DFT results

At the PBEsol level, Cr3GaC2 (P63/mmc) shows a K_0 of 208 GPa.

At the r2SCAN level, tetragonal NaRuO4 (I41/a) shows a K_0 of 34 GPa.

According to r2SCAN, orthorhombic BaTm2NiO5 (Pnma) has a K_0 of 150 GPa.

According to r2SCAN, orthorhombic V3SiN (Cmcm) has a K_0 of 237 GPa.

At the r²SCAN+U level, LuCuO2 (R-3m) shows a K_0 of 134 GPa.

According to r²SCAN+rVV10, MoTe2 (P21/m) has a K_0 of 39 GPa. In the lab, MoTe2 (P21/m) shows a bulk modulus of 24 GPa (1T' monoclinic, high-pressure XRD equation of state).

At the r2SCAN level, monoclinic Mn7Si3O14 (P21) shows a K_0 of 119 GPa.

At the r2SCAN level, monoclinic Pd6Ag3Sn (P2/m) shows a K_0 of 149 GPa.

At the r2SCAN level, Hf2O(PO4)2 (Cmce) shows a K_0 of 169 GPa.

According to PBEsol, hexagonal NbCrGe (P-62m) has a K_0 of 215 GPa.

According to r2SCAN, tetragonal Ca3Ni2O6 (I4/mmm) has a K_0 of 143 GPa.

At the r2SCAN level, tetragonal La2Pd2In (P4/mbm) shows a K_0 of 75 GPa. When it is measured, the bulk modulus is 48 GPa (linear compressibilities under hydrostatic pressure).

According to r²SCAN+rVV10, monoclinic ordered ZrSe1.5S1.5 (Pm) has a K_0 of 38 GPa.

According to r2SCAN, orthorhombic La4P3Se (Cmmm) has a K_0 of 76 GPa.

According to r²SCAN+rVV10, orthorhombic Ba2InSbTe5 (Pnma) has a K_0 of 33 GPa.

At the r²SCAN+U level, monoclinic CuZnMoO5 (C2/m) shows a K_0 of 56 GPa.

According to PBEsol, rhombohedral ordered Ta0.5Nb0.5C (R-3m) has a K_0 of 333 GPa.

At the r2SCAN level, orthorhombic Tb2Co2Tl (Cmmm) shows a K_0 of 74 GPa.

According to r2SCAN, hexagonal ThMn6Ga2Sn4 (P6/mmm) has a K_0 of 76 GPa.

According to r²SCAN+rVV10, monoclinic SiSeS (P21/c) has a K_0 of 17 GPa.

According to r2SCAN, Hf3Co8Zn (R3m) has a K_0 of 175 GPa.

At the r2SCAN level, Sc2SbO (Pmmn) shows a K_0 of 103 GPa.

According to r²SCAN+rVV10, monoclinic SrTh2Te5 (P21/c) has a K_0 of 47 GPa.

According to r²SCAN+U, trigonal CeMnTeO6 (P-31c) has a K_0 of 152 GPa.